According to r2SCAN meta-GGA, Al3NiPtTi(010) surface (space group Amm2) (5.8 Å thick layer) (remark: doubtful: it includes the strain energy of another functional's geometry) has a surface energy of 1.8 J/m². According to PET-MAD-S 1.6 (machine-learned potential), TiHfC2(110) surface (space group P4/mmm) (8.9 Å thick layer) has a surface energy of 1.9 J/m². According to DFT (PBEsol), a sheet of WTiSe4 has a calculated band gap of 0.0 eV. At the PET-OMat-S (machine-learned potential) level, Cu2NiPt (space group C2/m) shows a volume of 13 Å³ per atom. According to DFT (PBE), ZrHfO4(001) surface (space group P21) (10.5 Å thick layer) has an ionization potential of 3.8 eV. At the BLYP level, a free-standing 2D crystal of MoSSe shows an electron affinity of 3.9 eV. According to DFT (PBE), Al3BAs4(11-20) surface (space group R3m) (5.8 Å thick layer) has an electron affinity of 4.5 eV. At the PBEsol+D3(BJ) level, beta-Si3N4(0001) surface (7.2 Å thick layer) (remark: doubtful: it includes the strain energy of another functional's geometry) shows a surface energy of 3.4 J/m². Measurements on Si3N4 (phase not stated) find a mean surface energy of 1.8 J/m² (powder, clean, not oxidised). At the r2SCAN meta-GGA level, ZrHf3CN(010) surface (space group Amm2) (3.8 Å thick layer) shows a work function of 3.7 eV. At the r2SCAN meta-GGA level, tetragonal BaO2 (space group I4/mmm) shows a volume of 17 Å³ per atom. As measured, it has a volume of 16.33 Å³/atom (diffraction). At the PET-MAD-S 1.6 (machine-learned potential) level, ReSTe (space group F-43m) shows a volume of 21 Å³ per atom. In the lab, it shows a volume of 21.19 Å³/atom (diffraction). At the HSE06 hybrid DFT level, a neutral selenium-on-hafnium antisite in a sheet of TiHf3Se8 (36 atoms per supercell) shows an electron affinity of 4.9 eV. According to DFT (PBE), PdRuSi4(11-20) surface (space group R-3m) (4.0 Å thick layer) has a work function of 4.7 eV. According to r2SCAN meta-GGA, the (100) surface of Sc2In2AlN5 (space group C2/m) (13.7 Å film) has a calculated band gap of 0.0 eV. At the DFT (PBEsol) level, a (110)-oriented film of AuMg (≈9-Å-thick layer) shows a work function of 4.0 eV. At the DFT (PBE) level, a neutral vacant barium site in BaSi2 (space group P6/mmm) (36-atom host supercell, Ba-rich regime) (remark: doubtful: it includes the strain energy of another functional's geometry) shows a defect formation energy of 2.5 eV. At the DFT-LDA level, cubic Ag2O(111) surface (5.4 Å thick layer) (remark: doubtful: it includes the strain energy of another functional's geometry) shows a surface energy of 0.8 J/m². At the DFT (PBE) level, the neutral phosphorus self-interstitial in NbPS (space group Immm) (30 atoms per supercell) shows a density of states within about 0.4 eV of the Fermi level of 0.460 states/eV per atom. According to rev-vdW-DF2, PtSnSe4 (space group P21/m) has a volume of 24 Å³ per atom. According to DFT (PBEsol), a neutral titanium-on-indium antisite in InTi2C (space group P63/mmc) (32 atoms per supercell) has a density of states within about 0.4 eV of the Fermi level of 0.535 states/eV per atom. According to DFT (PBE), a neutral vacant silver site in AgAu (space group R-3m) (32 atoms per supercell) has a density of states within about 0.4 eV of the Fermi level of 0.280 states/eV per atom. At the r2SCAN+D3(BJ) level, substitutional germanium on the aluminum site (site 2 of 2) in Al2In4N5P (space group Cm) (1 out of 4) shows a density of states within about 0.4 eV of the Fermi level of 0.081 states/eV per atom. According to DFT-LDA, substitutional aluminum on the gallium site (6-fold site) in GaInSb2 (space group Cm) (1 out of 8) (remark: doubtful: it includes the strain energy of another functional's geometry) has a substitution energy of 0.0 eV. According to r2SCAN meta-GGA, substitutional aluminum on the tin site (next to 1 Si and 3 Sn) in Sn2Si3 (space group C2/m) (1 out of 12) has a density of states within about 0.4 eV of the Fermi level of 0.090 states/eV per atom. At the MACE-MPA-0 (machine-learned potential) level, Zn2SeTe(100) surface (space group Pmn21) (4.1 Å thick layer) shows a surface energy of 0.2 J/m². According to DFT-LDA, a neutral vacant silicon site (next to 4 C) in Si4C3Ge (space group Amm2) (48-atom supercell, referenced to the pure elements) (remark: doubtful: it includes the strain energy of another functional's geometry) has a defect formation energy of 3.7 eV. At the DFT (PBE) level, thortveitite-type V2Cd2O7(110) surface (5.5 Å thick layer) shows an ionization potential of 7.2 eV. At the DFT (PBE) level, Ba2SnGe5 (space group Amm2) (remark: doubtful: it includes the strain energy of another functional's geometry) shows an energy of formation of -0.4 eV per atom. According to r2SCAN meta-GGA, ZnMgO2 (space group Pmn21) has a calculated widest gap near the Fermi level of 2.369 eV and a calculated gap between filled and empty levels of 2.369 eV. Measurements on Mg0.5Zn0.5O (alloy) find a band gap of 4.5 eV (film). According to DFT (PBEsol), epsilon-SnAg3(100) surface (9.6 Å thick layer) has a density of states within about 0.2 eV of the Fermi level of 0.241 states/eV per atom. At the MACE-MPA-0+D3(BJ) (machine-learned potential) level, LiNaN2O6 (space group R-3) shows a shear modulus (Hill average) of 20.52 GPa, a Young's modulus (Hill average) of 52.43 GPa, a highest zone-centre vibration of the computed cell of 1353 cm⁻¹, an energy of mixing from NaNO3 and LiNO3 in the R-3c structure of 2.771 meV/atom, a Poisson's ratio (Hill average) of 0.278 and a longitudinal speed of sound in a polycrystal of 5.403 km/s. At the MACE-MPA-0 (machine-learned potential) level, substitutional chlorine on the iodine site in VInP2I2 (space group P-6m2) (1 out of 8) (remark: doubtful: it includes the strain energy of another functional's geometry) shows a substitution energy of -0.9 eV.